Calculated properties

OFR2 gives hexagonal HfSb (space group P6<sub>3</sub>/mmc) a volume of 24 Å³ per atom.
PET-OMAD-S (machine-learned potential) gives Ni5GaP (space group P4/mmm) (-2% biaxial strain in the (100) plane) a volume of 11 Å³ per atom.
PET-OMat-S (machine-learned potential) predicts that monoclinic Rh<sub>6</sub>Pt (space group C2/m) (uniaxial [010] strain of -0.8%) has a volume of 14 Å³ per atom.
MS-B86bl gives Cu1 F6 In1 Rb1 (space group P312) a volume of 19 Å³ per atom.
DFT-LDA predicts that cubic germania (space group Fm-3m) has a volume of 9 Å³ per atom. Experiment gives GeO2 (P42/mnm) a volume of 9.26 Å³/atom (diffraction).
SevenNet-0 (machine-learned potential) gives rhombohedral BaPbScNbO<sub>6</sub> (space group R3) a volume of 14 Å³ per atom.
GGA-PBEsol gives HfSnO4 (space group Pm) a volume of 12 Å³ per atom.
r2SCAN meta-GGA predicts that Ba3MnSb2O6 (space group P-3m1) has a volume of 17 Å³ per atom.
r2SCAN meta-GGA gives monoclinic Pb<sub>3</sub>ZrHf<sub>2</sub>O<sub>9</sub> (space group Cm) a volume of 14 Å³ per atom.
r2SCAN+D3(BJ) gives orthorhombic sulphur dioxide (space group Aea2) (uniaxial [010] strain of +1%) a volume of 17 Å³ per atom. Experiment gives unstrained SO2 (Aea2) a volume of 18.45 Å³/atom (143 K, diffraction).
PET-OMat-S (machine-learned potential) gives trigonal Mg<sub>2</sub>Zn<sub>4</sub>SeTe<sub>5</sub> (space group P3m1) a volume of 30 Å³ per atom.
r2SCAN meta-GGA gives GaTaO4 (space group Cmmm) a volume of 11 Å³ per atom.
PET-OMAD-S+D3(BJ) (machine-learned potential) predicts that monoclinic C<sub>2</sub>N<sub>4</sub>O<sub>4</sub>S<sub>3</sub> (space group C2/c) (under 3 GPa) has a volume of 12 Å³ per atom. When C2N4O4S3 (C2/c) at ambient pressure is measured, the volume is 15.61 Å³/atom (293 K, diffraction).
GGA-PBEsol predicts that tetragonal Ti<sub>6</sub>MoFe (space group I4/mmm) (uniaxial [001] strain of +2.25%) has a volume of 15 Å³ per atom.
rev-vdW-DF2 predicts that GeS (space group Imma) (at 3 GPa) has a volume of 24 Å³ per atom. As measured, GeS (Pnma) at ambient pressure has a volume of 20.48 Å³/atom (diffraction).
GGA-PBEsol gives Pt2CuZn (space group Pmmm) a volume of 14 Å³ per atom.